| Formula | Symmetry | Case | Method | Remark | Result | observed |
|---|---|---|---|---|---|---|
| RuNiCuAl2(100) slab | I4mm, No. 107 | 4.4 Å thick | HSE06 hybrid DFT | - | theoretical bandgap energy 0.00 eV | - |
| CaMn2NAs | Cmcm, No. 63 | neutral manganese on the arsenic site (Mn_As), supercell of 30 atoms | HSE06 hybrid DFT | - | theoretical electronic gap between occupied and empty levels 0.000 eV; total spin moment per cell 6 μB; highest spin moment of any atom 4.245 μB | - |
| ScHf2Si2 | P4/mbm, No. 127 | tin dopant on a silicon site (Sn_Si), substituted fraction x = 1/12 | r2SCAN meta-GGA | - | unit cell dimension a 7.074 Å; cell parameter along the c axis 3.712 Å; ⟨dNN⟩ (dopant site, 9-fold coordination) 2.857 Å; relative change in volume per atom 1.925 % | - |
| Ag3AuSe2 | I4_132, No. 214 | bismuth dopant on a selenium site (Bi_Se), with 6.25% bismuth | r2SCAN meta-GGA | - | unit cell dimension a 10.06 Å; ⟨dNN⟩ (dopant site, 7-fold coordination) 2.900 Å; relative change in volume per atom 0.963 % | - |
| ScInS3 | - | Y substituting for Sc in a sheet, 1 in 4 | r2SCAN meta-GGA | doubtful | electron affinity χ 4.42 eV | - |
| wurtz-kesterite Li2ZnGeSe4 | - | antimony dopant on a selenium site (Sb_Se) (site 3 of 4), substituted fraction x = 1/16 | DFT-LDA | doubtful | theoretical maximum bandgap in the neighbourhood of the Fermi energy 0.876 eV | undoped Li2ZnGeSe4 (Pc): band gap 2.5 eV (powder, diffuse reflectance) |
| Ti4AgAl5 | P4/mmm | neutral Al vacancy (site 1 of 3), 40-atom cell | HISS | - | N(E) within ~0.4 eV of EF 0.453 states/eV per atom | - |
| Zr4GaAl | P4/mcc | Sn substituting for Ga, 1 in 4 | r2SCAN meta-GGA | - | ΔE_sub 0.01 eV | - |
| KBiTe2(10-10) slab | R-3m, No. 166 | 5.2 Å thick | r2SCAN meta-GGA | - | mean nearest-neighbour distance 3.094 Å; z_max − z_min of the slab's atomic positions 4.029 Å; shortest interatomic distance d_min 2.839 Å | - |
| Na3MgHP2O8 | P-1, No. 2 | germanium dopant on a phosphorus site (Ge_P), substituted fraction x = 1/6 | r²SCAN+rVV10 | - | total spin moment per cell 1 μB; highest spin moment of any atom 0.561 μB | - |
| Fe7PdB4 | Imma | middle pair | HSE06 hybrid DFT | - | N(E) within ~0.4 eV of EF 0.308 states/eV per atom; spin polarization P close to the Fermi level -21.07 %; total spin moment per cell 37.23 μB; highest spin moment of any atom 2.999 μB | - |
| NbV2Ga2 | C2/m | (001) surface, 4.8 Å film | PBEsol+DMFT | - | largest long-lived d-shell local moment in the paramagnetic state 2.375 μB; largest instantaneous d-electron local moment 2.880 μB | - |
| SrAuAs(11-20) slab | P6_3/mmc, No. 194 | 4.5 Å thick | TM | doubtful: it includes the strain energy of another functional's geometry | γ_surf 0.91 J m⁻² | - |
| Ga4AsSb3 | Cm, No. 8 | aluminum dopant on a gallium site (Al_Ga) (site 2 of 6), with 6.25% aluminum | r²SCAN+D3(BJ) | - | theoretical maximum bandgap in the neighbourhood of the Fermi energy 0.520 eV; theoretical electronic gap between occupied and empty levels 0.520 eV | undoped GaAs0.25Sb0.75 (alloy, F-43m): band gap 0.68 eV (polycrystal, 300 K, optical) |
| Zr2NiAsP | P63/mmc | - | DFT (PBEsol) | - | ΔEf -1.27 eV atom⁻¹ | - |
| Mg3HgSe2Te2 | Amm2, No. 38 | - | DFT (PBEsol) | - | bulk modulus B0 42 GPa | - |
| BaNi2Sn2O7 | I4/mmm, No. 139 | nitrogen dopant on an oxygen site (N_O) (6-fold site), substituted fraction x = 1/14 | r2SCAN meta-GGA | not the ground state | unit cell dimension a 4.156 Å; cell parameter along the c axis 16.99 Å; ⟨dNN⟩ (dopant site, 2-fold coordination) 1.991 Å; relative change in volume per atom 0.262 % | - |
| Mg7Pt2Au2 | Imm2, No. 44 | lithium dopant on a magnesium site (Li_Mg) (next to 1 Au, 8 Mg and 3 Pt), with 7.14% lithium | HSE06 hybrid DFT | - | N(E) within ~0.4 eV of EF 0.286 states/eV per atom | - |
| RuCo2Al(110) slab | Fm-3m, No. 225 | 8.2 Å thick | HSE06 hybrid DFT | - | N(E) within ~0.2 eV of EF 0.381 states/eV per atom; spin polarization P close to the Fermi level -19.98 %; highest spin moment of any atom 2.001 μB | - |
| HfTiN2(11-20) slab | R-3m, No. 166 | 9.3 Å thick | DFT (PBEsol) | - | work function Φ 3.03 eV | - |
| CaSeO4 | Cmce, No. 64 | sulfur dopant on an oxygen site (S_O) (site 1 of 3), substituted fraction x = 1/16 | HSE06 hybrid DFT | - | unit cell dimension a 7.167 Å; lattice parameter b 15.75 Å; cell parameter along the c axis 6.463 Å; mean distance between the dopant and the closest atom 2.057 Å; relative change in volume per atom 8.208 % | - |
| HfZrV4 | F-43m, No. 216 | neutral vacant hafnium site (Va_Hf), supercell of 24 atoms | HSEsol+SOC | - | N(E) within ~0.4 eV of EF 0.933 states/eV per atom | - |
| Sb4O5Br2 | P2_1/c, No. 14 | neutral hydrogen interstitial (H_i), 44-site supercell, all Δμ = 0 relative to the elemental phases | DFT-LDA | doubtful: it includes the strain energy of another functional's geometry | E_f 0.52 eV | - |
| Zr2PdNiCu2In2 | P-4m2 | Cd substituting for Cu (site 2 of 2), 1 in 8 | DFT (PBEsol) | - | N(E) within ~0.4 eV of EF 0.387 states/eV per atom | - |
| Sn4Ge11Si | P3m1, No. 156 | - | HSE06 hybrid DFT | - | N(E) within ~0.4 eV of EF 0.078 states/eV per atom | - |
| Zr3TiMoC5 | Cm, No. 8 | - | WC | - | N(E) within ~0.4 eV of EF 0.262 states/eV per atom | - |
| antifluorite Mg2Ge | Fm-3m, No. 225 | bromine dopant on a germanium site (Br_Ge), substituted fraction x = 1/16 | MACE-MPA-0 (machine-learned potential) | - | ΔE_sub 0.40 eV | - |
| L12 Ni3Ge(111) slab | Pm-3m, No. 221 | 6.1 Å thick | DFT-LDA | doubtful | work function Φ 5.19 eV | - |
| Al8PAs6Sb | Pmm2, No. 25 | tin dopant on a phosphorus site (Sn_P), substituted fraction x = 1/4 | DFT (PBEsol) | - | ΔE_sub 2.29 eV | - |
| BaSrZrMnO6 | F-43m, No. 216 | - | DFT (PBEsol) | not the ground state | net magnetization 0.30 μB/atom | - |
| NaAuSe2(010) slab | P2_1/c, No. 14 | 12.5 Å thick | HSE12s+SOC | - | theoretical minimum direct band gap 0.713 eV | - |
| Hf3ZrS3Se5 | P1, No. 1 | bromine dopant on a selenium site (Br_Se) (site 1 of 5), substituted fraction x = 1/10 | DFT (PBEsol) | doubtful: it includes the strain energy of another functional's geometry | ΔE_sub -0.39 eV | - |